DFT (PBEsol) gives ilmenite TiNiO₃ (space group R3̄) (remark: not the ground state) a calculated largest energy gap near the Fermi level of 0.858 eV and a calculated gap between the highest occupied and lowest unoccupied levels of 0.858 eV.

DFT (PBE) gives a (001)-oriented rock salt ScSb surface (film thickness 8.8 Å) an average nearest-neighbor distance of 2.887 angstrom, a slab thickness between the outermost nuclei of 6.103 angstrom and a shortest interatomic distance d_min of 2.830 angstrom.

MS2 gives a neutral H interstitial defect (Hᵢ) in normal spinel SnMg₂O₄ (28 atoms per supercell, pure elements as reference) (remark: doubtful: it includes the strain energy of another functional's geometry) an energy of formation of 1.55 eV.

DFT (PBE) gives Al₄CuRu (space group R3̄m) an average DOS within approximately ±0.2 eV of the Fermi level of 0.366 states/eV per atom.

HSE06@PBE gives PbO (space group Pmn21) a calculated minimum direct band gap of 2.675 eV. Experimentally, PbO (P4/nmm) has a smallest direct gap of 2.84 eV (300 K, optical absorption).

DFT (PBEsol) gives a (010)-oriented Ta₂O₅ surface (space group Cmmm) (film thickness 19.7 Å) an E_vac − E_CBM of 4.78 eV. As measured, Ta2O5 (phase not stated) has an electron affinity of 3.3 eV.

optB88-vdW predicts that a neutral In-on-As antisite defect (In_As) (site 1 of 3) in ordered In₀.₄Al₀.₆P₀.₄As₀.₆ (space group R3m) (30 atoms per supercell, pure elements as reference) (remark: doubtful: it includes the strain energy of another functional's geometry) has an energy of formation of 2.52 eV.

DFT (PBEsol) predicts that ordered In₀.₅Ga₀.₅P₀.₅As₀.₅ (space group R3m) has a calculated gap between the highest occupied and lowest unoccupied levels of 0.000 eV.